Pb$_4$SnSSe$_4$ [I4/m], (100) surface plane, 9.5 Å thick film / LAK / IP 4.70 eV
HfNb2Ga2 [P4/mbm], (100) surface, 10.5 Å film / GGA-PBEsol / WF 4.02 eV
NiAg5Cu6Sn4 [Pm], neutral Sn vacancy (next to 8 Ag and 4 Cu), 32-atom cell / GGA-PBEsol / mean radial displacement of the defect's first coordination shell (positive outward) -0.109 Å / largest atomic shift in the host crystal 0.444 Å
La$_6$CuSe$_5$ [C2/m] / r2SCAN+SOC / electronic DOS in a window of about ±0.4 eV centered on the Fermi energy 0.614 states/eV per atom
PbTe$_2$ [Pa$\bar{3}$], (001) surface plane, 11.4 Å thick film / GGA-PBEsol / EA 3.83 eV
Bi$_2$SSe$_2$ [Pnma] / r²SCAN / cell volume per atom 28.0 Å³ per atom
Ti$_3$TaAl$_2$C$_2$ [P3m1], (11$\bar{2}$0) surface plane, 7.6 Å thick film / GGA-PBEsol / WF 3.42 eV
LaRuSn, film with its surfaces parallel to the (001) planes, slab thickness of about 10 Å, indexed in the ordered cell, La atoms nearest the surface replaced with Y / r²SCAN / electronic DOS in a window of about ±0.2 eV centered on the Fermi energy 0.624 states/eV per atom
double perovskite Ba$_2$MgMoO$_6$ / GGA-PBEsol / calculated largest E$_g$ near the Fermi energy 2.158 eV / calculated E$_{gap}$ (HOMO-LUMO) 2.158 eV [lab value: band gap = 2.7 eV (powder, diffuse reflectance)]
MnFe$_3$Co [Cm] / HSEsol / electronic DOS in a window of about ±0.4 eV centered on the Fermi energy 0.417 states/eV per atom / spin polarization ratio near the Fermi energy -51.05 % / maximum spin magnetic moment on a single atom 3.361 μ_B
Sc$_5$RhPd$_4$ [P4/mmm] / GGA-PBEsol / E$_{form}$ -0.92 eV per atom
Y$_2$Cu$_3$AlGa [Cm] / GGA-PBEsol / compression modulus 92 GPa
tetragonal NbK₂RbO₄ (100) [I4̄2m], thickness t = 11.8 Å / GGA-PBEsol / EA 1.88 eV
MgLaPdSi$_2$ [I$\bar{4}$m2], (100) surface plane, 6.3 Å thick film / LDA / electronic DOS in a window of about ±0.2 eV centered on the Fermi energy 0.719 states/eV per atom
Cd$_2$HgS$_3$ [Cm], P at the S position (site 2 of 6), 1/18 substitution / r2SCAN+SOC (remark: doubtful: it includes the strain energy of another functional's geometry) / energy of substitution 2.31 eV
Nb2VAu2 [I4/mmm], (001) surface, 22.8 Å film / mBEEF / electronic DOS in a window of about ±0.2 eV centered on the Fermi energy 0.783 states/eV per atom
ScIn$_5$N$_6$ [P31m], C at the N position (site 2 of 3), 1/18 substitution / GGA-PBEsol / net spin magnetic moment per cell 1 μ_B / maximum spin magnetic moment on a single atom 0.439 μ_B
NiTaO$_4$ [I4$_1$md], (100) surface plane, 9.8 Å thick film / r²SCAN / EA 7.13 eV
NiSi [Pmmn], (100) surface plane, 4.4 Å thick film / LDA / electronic DOS in a window of about ±0.2 eV centered on the Fermi energy 0.320 states/eV per atom
Ir$_5$Cu$_2$ [Immm] / PET-OMAD-S (machine-learned potential) / cell volume per atom 13.4 Å³ per atom
Hf$_3$NbC$_2$Si$_2$ [P3m1], (11$\bar{2}$0) surface plane, 8.0 Å thick film / HSE06 / calculated bandgap 0.00 eV
CoPS [P2$_1$/c], (010) surface plane, 8.0 Å thick film / r²SCAN / EA 4.96 eV
Sc$_2$Pd$_2$Sn [R$\bar{3}$m], (0001) surface plane, 9.8 Å thick film / GGA-PBEsol / calculated bandgap 0.00 eV
GdSeO$_3$Cl [Pnma] / r²SCAN / cell volume per atom 19.2 Å³ per atom